Q: What does PBEsol give for CaPd2Si2 (I4/mmm)?
A: The crystal density is 6.014 g/cm³, the ⟨dNN⟩ is 2.563 Å, the a-axis lattice constant is 4.164 Å, the unit-cell edge length c is 9.846 Å and the ⟨dNN⟩ (Pd site, 4-fold coordination) is 2.439 Å.
In the lab, CaPd2Si2 (I4/mmm) shows a = 4.22, c = 9.77 Å.

Task: estimate the PBE result for cubic Ni₃RhAl₄ (Im3̄m, cubic).
Answer: crystal density 6.390 g/cm³, ⟨dNN⟩ 2.537 Å, a-axis lattice constant 5.859 Å and ⟨dNN⟩ (Ni site, 8-fold coordination) 2.537 Å

Q: What does r²SCAN give for BC8 carbon?
A: The crystal density is 3.567 g/cm³, the ⟨dNN⟩ is 1.450 Å, the a-axis lattice constant is 4.473 Å and the smallest separation between any carbon atom and another atom is 1.450 Å.
When C (hexagonal, P63/mmc) is measured, the density is 2.25 g/cm³ (293 K).

Q: What does PBE give for orthorhombic Hf₃VO₈ (Amm2, orthorhombic)?
A: The crystal density is 9.091 g/cm³, the ⟨dNN⟩ is 1.998 Å, the a-axis lattice constant is 3.517 Å, the b lattice parameter is 7.105 Å, the unit-cell edge length c is 10.44 Å and the ⟨dNN⟩ (V site, 4-fold coordination) is 1.949 Å.

Task: estimate the rev-vdW-DF2 result for orthorhombic germanium(II) sulfide (GeS) (Cmcm, orthorhombic).
Answer: crystal density 4.309 g/cm³, ⟨dNN⟩ 2.387 Å, a-axis lattice constant 3.865 Å, b lattice parameter 10.80 Å, unit-cell edge length c 3.866 Å and ⟨dNN⟩ (Ge site, 5-fold coordination) 2.666 Å
Experiment gives GeS (amorphous) a density of 3.31 g/cm³ (red-brown form, specific gravity).

Task: estimate the PBEsol result for rhombohedral ordered PbS₀.₅Se₀.₅ (R3̄m, rhombohedral).
Answer: crystal density 8.091 g/cm³ and ⟨dNN⟩ 2.979 Å

Task: estimate the PBE result for rhombohedral ZrTaCSi (R3m, rhombohedral).
Answer: crystal density 8.575 g/cm³, ⟨dNN⟩ 2.356 Å, a-axis lattice constant 3.226 Å, unit-cell edge length c 20.13 Å and ⟨dNN⟩ (Zr site, 3-fold coordination) 2.293 Å

Task: estimate the PBE result for cubic PtIrSi (F4̄3m, cubic).
Answer: crystal density 15.02 g/cm³, ⟨dNN⟩ 2.461 Å, a-axis lattice constant 5.684 Å and ⟨dNN⟩ (Ir site, 4-fold coordination) 2.461 Å

Q: What does PBEsol give for orthorhombic PtZnGe₂ (Pnnm, orthorhombic)?
A: The crystal density is 9.917 g/cm³, the ⟨dNN⟩ is 2.554 Å, the a-axis lattice constant is 5.046 Å, the b lattice parameter is 6.501 Å, the unit-cell edge length c is 4.142 Å and the ⟨dNN⟩ (Zn site, 8-fold coordination) is 2.585 Å.

Task: estimate the PBEsol result for rhombohedral Ba₂CdB₆O₁₂ (R3̄, rhombohedral).
Answer: crystal density 4.206 g/cm³, ⟨dNN⟩ 1.533 Å, a-axis lattice constant 7.142 Å, unit-cell edge length c 17.26 Å and ⟨dNN⟩ (Cd site, 6-fold coordination) 2.314 Å
In experiments on Ba2CdB6O12 (R-3), a = 7.143, c = 17.405 Å (X-ray diffraction).

Q: What does PBEsol give for orthorhombic PdNiS₂ (Pmm2, orthorhombic)?
A: The crystal density is 5.652 g/cm³, the ⟨dNN⟩ is 2.205 Å, the a-axis lattice constant is 3.365 Å, the b lattice parameter is 5.914 Å, the unit-cell edge length c is 6.767 Å and the ⟨dNN⟩ (Ni site, 4-fold coordination) is 2.190 Å.

Q: What does r²SCAN give for monoclinic TaTi₂N₃ (Cm, monoclinic)?
A: The crystal density is 8.693 g/cm³, the ⟨dNN⟩ is 2.156 Å, the a-axis lattice constant is 7.489 Å, the b lattice parameter is 2.915 Å, the unit-cell edge length c is 5.747 Å and the conventional unit cell angle β is 104.0 degrees.

Q: What does PBE give for rock-salt zirconium(III) nitride?
A: The crystal density is 7.198 g/cm³, the ⟨dNN⟩ is 2.298 Å, the a-axis lattice constant is 4.596 Å and the ⟨dNN⟩ (Zr site, 6-fold coordination) is 2.298 Å.
In the lab, ZrN (Fm-3m) shows a density of 7.09 g/cm³ (fcc) and a = 4.619 Å (cubic).

Q: What does rev-vdW-DF2 give for trigonal TaZrSe₃Te (P3m1, trigonal)?
A: The crystal density is 7.073 g/cm³, the ⟨dNN⟩ is 2.692 Å, the a-axis lattice constant is 3.620 Å, the unit-cell edge length c is 13.17 Å and the ⟨dNN⟩ (Zr site, 6-fold coordination) is 2.699 Å.

Q: What does PBE give for trigonal MgCd₅O₆ (P3m1, trigonal)?
A: The crystal density is 5.849 g/cm³, the ⟨dNN⟩ is 2.160 Å, the a-axis lattice constant is 3.590 Å, the unit-cell edge length c is 17.36 Å and the ⟨dNN⟩ (Cd site, 4-fold coordination) is 2.211 Å.

Task: estimate the PBE result for trigonal In₂AlP₃ (P3m1, trigonal).
Answer: crystal density 3.966 g/cm³, ⟨dNN⟩ 2.472 Å, a-axis lattice constant 4.100 Å, unit-cell edge length c 10.06 Å and ⟨dNN⟩ (P site, 4-fold coordination) 2.513 Å

Q: What does rVV10 give for PbSe (I4/mmm)?
A: The crystal density is 7.813 g/cm³, the ⟨dNN⟩ is 3.116 Å, the a-axis lattice constant is 4.407 Å, the unit-cell edge length c is 6.263 Å and the ⟨dNN⟩ (Pb site, 3-fold coordination) is 3.116 Å.
In experiments on PbSe (halite, Fm-3m), the density is 8275 kg/m³.

Q: What does PBEsol give for trigonal GePbCSn (P3m1, trigonal)?
A: The crystal density is 7.840 g/cm³, the ⟨dNN⟩ is 2.470 Å, the a-axis lattice constant is 3.506 Å, the unit-cell edge length c is 16.34 Å and the average distance from the Pb site to its first coordination shell is 2.891 Å.

Q: What does r2SCAN+D3(BJ) give for ZnSnN2 (P-6m2)?
A: The crystal density is 6.053 g/cm³, the ⟨dNN⟩ is 1.978 Å, the a-axis lattice constant is 3.426 Å, the unit-cell edge length c is 5.724 Å and the ⟨dNN⟩ (Sn site, 3-fold coordination) is 1.978 Å.

Task: estimate the PBEsol result for tetragonal PrBi₂O₄Cl (P4/mmm, tetragonal).
Answer: crystal density 8.119 g/cm³, ⟨dNN⟩ 2.404 Å, a-axis lattice constant 3.916 Å, unit-cell edge length c 8.779 Å and ⟨dNN⟩ (Cl site, 20-fold coordination) 3.541 Å
In the lab, it shows a = 3.918, c = 9.002 Å (diffraction).

Task: estimate the r²SCAN result for trigonal PtCo₂Si₆ (P3̄m1, trigonal).
Answer: crystal density 6.553 g/cm³, ⟨dNN⟩ 2.288 Å, a-axis lattice constant 3.799 Å, unit-cell edge length c 9.760 Å and ⟨dNN⟩ (Pt site, 8-fold coordination) 2.489 Å

Q: What does LDA give for tetragonal La₂Ag₂Ge₃O₁₀ (I4/mmm, tetragonal)?
A: The crystal density is 7.319 g/cm³, the ⟨dNN⟩ is 1.957 Å, the a-axis lattice constant is 3.630 Å, the unit-cell edge length c is 30.00 Å and the average distance from the Ge site to its first coordination shell is 1.854 Å.

Q: What does r²SCAN give for hexagonal TaGe (P6₃/mmc, hexagonal)?
A: The crystal density is 9.661 g/cm³, the ⟨dNN⟩ is 2.541 Å, the a-axis lattice constant is 4.450 Å, the unit-cell edge length c is 5.082 Å and the ⟨dNN⟩ (Ta site, 4-fold coordination) is 2.555 Å.

Task: estimate the PBEsol result for hexagonal CaAu₅ (P6/mmm, hexagonal).
Answer: crystal density 14.13 g/cm³, ⟨dNN⟩ 2.834 Å, a-axis lattice constant 5.489 Å, unit-cell edge length c 4.617 Å and ⟨dNN⟩ (Ca site, 18-fold coordination) 3.447 Å